DFT results

| crystal | symmetry | case | observed | theory | result |
|---|---|---|---|---|---|
| AgO$_{4}$I | No. 121 | S$_\text{I}$ center, sublattice concentration 1/4 | undoped AgO4I (I41/a): band gap = 1.69 eV (direct) | r2SCAN+D3(BJ) | calculated maximum gap around the Fermi energy 1.961 eV; calculated energy gap between occupied and unoccupied states 0.000 eV |
| Al$_{2}$Ga$_{4}$N$_{5}$P | No. 156 | - | - | LAK | electronic density of states near the Fermi level (within about 0.4 eV) 0.027 states/eV per atom |
| ordered CdSnAs$_{0.5}$P$_{1.5}$ | No. 5 | neutral Va$_\text{As}$ center, 32 atoms/cell | - | DFT (r2SCAN) | calculated maximum gap around the Fermi energy 0.368 eV; calculated energy gap between occupied and unoccupied states 0.000 eV |
| Al2B2P3N | Pm | - | - | SCAN | calculated band gap 0.00 eV |
| alpha-germanium(II) sulfide | - | two-dimensional crystal, 1-layer | GeS (orthorhombic layered, Pnma): ionisation energy = 5.74 eV (XPS) | DFT (LDA) | ionization energy 5.25 eV |
| Ge$_{4}$CoSi$_{11}$ | No. 8 | closely spaced dopants | - | HSE03 | largest atomic spin magnetic moment 1.534 Bohr magnetons |
| distrontium nitride(11-20) surface | No. 166 | 3.8-Å-thick slab | - | r2SCAN+D3(BJ) | work function 1.81 eV |
| SnSSe | No. 186 | two-dimensional crystal, 1-layer | - | r2SCAN+D3(BJ) | average nearest-neighbor distance 2.627 Å; vertical distance between the top and bottom atoms 3.042 Å; lattice constant a 3.739 Å |